Simulation summary

DFT (PBE) run on tetragonal NbSnSr2O6 (P4/mmm) finished: calculated bandgap = 0.00 eV
DFT (PBEsol) run on trigonal copper indium diselenide (CuInSe2) (P3m1), +1% biaxial strain in the (0001) plane (remark: without LO-TO splitting) finished: highest phonon wavenumber at q = 0 (without LO–TO splitting) = 222 cm^-1; vs experiment: unstrained CuInSe2 (I-42d): highest zone-centre phonon 212 cm⁻¹ (unpolarised far-infrared reflectivity)
DFT (PBEsol) run on tetragonal TaMoN2 (P4/mmm) finished: average electron speed at the Fermi level = 6.023 10⁵ m/s
DFT-LDA run on monoclinic ordered In0.6Ga0.4N (Cm) (remark: doubtful: the gap is so narrow that the bands may be inverted) finished: average electron effective mass = 0.04 m0
r²SCAN+D3(BJ) run on monoclinic NbTe2 (C2/m), +1.6% biaxial strain in the (001) plane finished: lattice parameter along the a axis = 14.90 angstrom, b-axis length = 3.725 angstrom, unit-cell edge length c = 9.356 angstrom, density ρ = 7.142 g/cm³, average nearest-neighbor distance ⟨d_NN⟩ = 2.747 angstrom, shortest Te nearest-neighbour distance = 2.670 angstrom; vs experiment: NbTe2 (distorted 1T (1T') monoclinic, C2/m): a = 19.39, b = 3.642, c = 9.375 Å (300 K, X-ray diffraction, on the paper's own axes); unstrained NbTe2 (C2/m): density 7.6 g/cm³
DFT (PBE) run on hexagonal Pb2CGe (P63mc), +1.2% uniaxial strain along [1-100] finished: average volume per atom = 26.1 Å³ per atom
PET-OMat-S (machine-learned potential) run on Nb4WCN4 (R3m) (remark: without LO-TO splitting) finished: highest phonon wavenumber at q = 0 (without LO–TO splitting) = 667 cm^-1
DFT (PBEsol) run on wurtzite BeO (P63mc), -1% biaxial strain in the (0001) plane finished: calculated lowest direct band-gap energy E_dir = 7.623 eV; vs experiment: unstrained BeO (wurtzite, P63mc): band gap 10.6 eV
EAM (force field) run on Fe5Ni (P-3m1) finished: average volume per atom = 11.7 Å³ per atom
DFT (PBEsol) run on monoclinic ordered Hf0.5Ti0.5VSi2 (Pm) finished: formation energy per atom = -0.61 eV per atom
DFT (PBEsol) run on Nb3MoO8 (Cmmm), -1% biaxial strain in the (100) plane (remark: doubtful) finished: strain energy = 4.778 meV/atom, mean biaxial stress (tension positive) = -6.467 GPa
DFT (PBEsol) run on WC-type niobium nitride, at 6 GPa finished: lattice parameter along the a axis = 2.911 angstrom, unit-cell edge length c = 2.837 angstrom, density ρ = 8.524 g/cm³, average nearest-neighbor distance ⟨d_NN⟩ = 2.199 angstrom, shortest N nearest-neighbour distance = 2.199 angstrom, first-shell N bond distance (max.) = 2.199 angstrom; vs experiment: NbN (P-6m2) at ambient pressure: a = 2.94, c = 2.79 Å (diffraction); NbN (hexagonal) at ambient pressure: density 8.43 g/cm³
DFT-LDA run on monoclinic V2RuHfS8 (P2/m) finished: density ρ = 5.350 g/cm³, average nearest-neighbor distance ⟨d_NN⟩ = 2.312 angstrom, lattice parameter along the a axis = 5.830 angstrom, b-axis length = 3.334 angstrom, unit-cell edge length c = 10.19 angstrom, lattice angle β of the conventional cell = 90.81 degrees
HSE06 hybrid DFT run on ordered InSe0.5S0.5, two-dimensional crystal (remark: doubtful) finished: conduction band minimum below the vacuum level = 4.09 eV
DFT-LDA run on rock-salt lithium chloride (Fm-3m) (remark: doubtful) finished: average electron effective mass = 0.42 m0
DFT (PBE) run on Sc2AlN3 (P-3m1) finished: average electron effective mass = 0.31 m0